Crystal	Space group	Case	Functional	Volume [Å3/atom]	experiment
TaW3	Immm	+1% biaxial strain in the (001) plane	HISS	16.3	-
RbPbTlBr6	P312	+0.75% biaxial strain in the (11-20) plane	r2SCAN+rVV10	38.6	-
InSn	Pmmn	-	HSE06	26.8	-
eta-AuSn4	Ccce	+1.6% uniaxial strain along [001]	PBEsol	25.0	unstrained AuSn4 (Aea2): volume = 24.84 Å³/atom (diffraction)
Hf3Ru2Cu	P4/mmm	-	r2SCAN	16.8	-
h-BN	P63/mmc	+0.75% uniaxial strain along [1-100]	GFN1-xTB (tight binding)	9.4	unstrained BN (P63/mmc): volume = 9.04 Å³/atom (diffraction)
SrLaPd6Au4	Immm	-	OFR2	19.1	-
NiAs-type palladium monotelluride	-	+1% biaxial strain in the (0001) plane	TPSS	21.9	unstrained PdTe (P63/mmc): volume = 21.17 Å³/atom (diffraction)
LaC8	P6/mmm	-	optB86b-vdW	11.3	-
Zr4AuSnC2	P-6m2	-	r2SCAN+D3(BJ)+SOC	17.3	-
BaSbO3	R-3	-0.75% biaxial strain in the (11-20) plane	HISS+SOC	14.8	-
CoNi2Ga	P4/mmm	-2% uniaxial strain along [001]	rVV10	11.7	-
SrAuZn2Ge	I4mm	-	AM05	20.1	-
Sr2Zn2In2Cd3Ga	C2	-	PBEsol	23.7	-
LuWO4	P2/c	+1.6% biaxial strain in the (010) plane	r2SCAN+D3(BJ)	11.8	-
ordered AlP0.6As0.4	I-4m2	-	PBEsol	21.4	-
Zr4CN	Cmmm	+2% biaxial strain in the (010) plane	r2SCAN	17.1	-
CoNi2Al3	P-3m1	-	HSE06	11.6	-
Zr2Ta2SiGe	Imma	-	HSE06	18.3	-
MgHg2Se3	P6_3mc	-	PBEsol	28.0	-
BaLaCu2Ge2	P-3m1	-	r2SCAN	24.1	-
Pd2Si	I4/mmm	-	vdW-DF2	15.8	Pd2Si (P-62m): volume = 13.94 Å³/atom (diffraction)
Sc2HfAg	P4/mmm	-	HSE06	21.9	-
ordered Mg0.5Zn0.5O	Pmmn	-	PET-OMAD-S (machine-learned potential)	9.5	-